Computed values

Compound & Space group & Case & Method & Remark & Magnetic moment [μB per atom] & experimental value \\
\hline
Ni2In-type FeGeMn & - & +2% uniaxial strain along [1-100] & BEEF-vdW & - & 1.51 & - \\
cubic AgCoRu$_{6}$ & Pm-3 & - & r²SCAN & doubtful & 0.33 & - \\
orthorhombic Mn$_{2}$PdPt & Pmmm & - & PBEsol & not the ground state & 2.17 & - \\
Cs2LiVI6 & P-3m1 & - & HSE06 & - & 0.20 & - \\
VPt7 & Fm-3m & at 8 GPa & LDA & doubtful & 0.13 & - \\
rhombohedral Co$_{4}$NiS$_{8}$V & R3m & - & PBEsol & - & 0.07 & - \\
tetragonal CrIr$_{3}$La$_{2}$P$_{4}$ & P-4m2 & - & HSE06 & - & 0.33 & - \\
orthorhombic F$_{2}$I$_{2}$Ru & Cmmm & - & rVV10 & - & 0.00 & - \\
triclinic CuGaMnS$_{3}$ & P1 & spins up-down-up-down & PBEsol+U & - & 0.00 & - \\
VBr3 & - & sheet & PBEsol & - & 0.50 & - \\
FeAu5Ag2 & I4/mmm & - & mBEEF & - & 0.42 & - \\
monoclinic NaO$_{2}$Tb & C2/m & P2/m order with 50% unlike pairs & PBEsol & - & 1.50 & - \\
tetragonal ordered Cr$_{4}$In$_{0.5}$Ga$_{0.5}$ & P4/m & - & r2SCAN+SOC & - & 0.00 & - \\
BaMoPO6 & P-31c & on the lattice of BaMoAsO6 & HSE06 & - & 0.11 & - \\
monoclinic Co$_{2}$Fe$_{5}$ & C2/m & - & r²SCAN & - & 2.40 & - \\
monoclinic MnPdS$_{3}$Se & Cm & +1.6% uniaxial strain along [010], other dimensions held & M06-SX & - & 0.50 & - \\
cubic Fe$_{11}$Ir$_{4}$Mn & Pm-3m & -0.8% biaxial strain in the (001) plane & PBEsol & - & 2.09 & - \\
AsNi2GaO6 & R3 & on the lattice of SbNi2GaO6 & PBEsol & - & 0.00 & - \\
hexagonal AlRhU & P-62m & - & PBEsol+SOC & - & 0.47 & net moment 0.35 μB/atom (at 2 K, by magnetometry, on a single crystal) \\
orthorhombic AlCuZr & Imma & on the lattice of TiCuAl & r²SCAN & doubtful & 0.32 & - \\
tetragonal Ni$_{3}$Pt$_{2}$ & I4/mmm & on the lattice of Pt2Ag3 & rev-vdW-DF2+SOC & - & 0.57 & - \\
Cs2NaSmCl6 & Fm-3m & at 8 GPa & PBEsol & - & 0.50 & - \\
orthorhombic FeGe$_{2}$Nb & Pmmn & spins up-up-down-down & OFR2 & - & 0.00 & - \\
triclinic C$_{10}$H$_{8}$Cl$_{2}$CuI$_{2}$N$_{2}$ & P-1 & - & LDA & - & 0.04 & - \\
tetragonal Al$_{2}$MnTa & P4/mmm & - & PBEsol+SOC & - & 0.50 & - \\
orthorhombic Co$_{2}$FeRh & Pmm2 & - & PBEsol & not the ground state & 1.48 & - \\
hexagonal MnSe & P6$_{3}$/mmc & spins up-up-down-down & HSE06 & - & 0.00 & - \\
hexagonal AsFeNb & P-62m & - & r²SCAN & not the ground state; doubtful: it relaxed to a cell whose proportions differ from the given one's by over 8% & 0.80 & - \\
monoclinic CaCs$_{2}$Mn$_{2}$Te$_{4}$ & C2/m & +2.4% biaxial strain in the (010) plane & PBEsol & - & 0.00 & - \\
cubic Br$_{6}$Cs$_{2}$KV & Fm-3m & - & AM05 & - & 0.20 & - \\
β-Fe$_{2}$O$_{5}$P & - & - & SCAN+rVV10 & not the ground state & 1.12 & - \\
HfFe4Zr & F-43m & - & optB88-vdW & - & 1.07 & - \\